{"formula": "NiSi2", "sg": "Fm-3m", "case": "-0.75% biaxial strain in the (001) plane", "xc": "GFN1-xTB (tight binding)", "volume [Å3/atom]": 15.0, "experiment": "unstrained NiSi2 (Fm-3m): volume 13.17 Å³/atom (diffraction)"}
{"formula": "sodium tantalum fluoride (NaTaF₆)", "sg": "#132", "xc": "hybrid DFT (HSE06)", "volume [Å3/atom]": 14.4}
{"formula": "Au12Zn3Cu", "sg": "Im-3m", "case": "+2.4% biaxial strain in the (001) plane", "xc": "DFT (r2SCAN)", "volume [Å3/atom]": 16.7}
{"formula": "calcium magnesium lead phosphide (CaMgPb₂P₄)", "sg": "#40", "xc": "DFT (r2SCAN)", "volume [Å3/atom]": 29.0}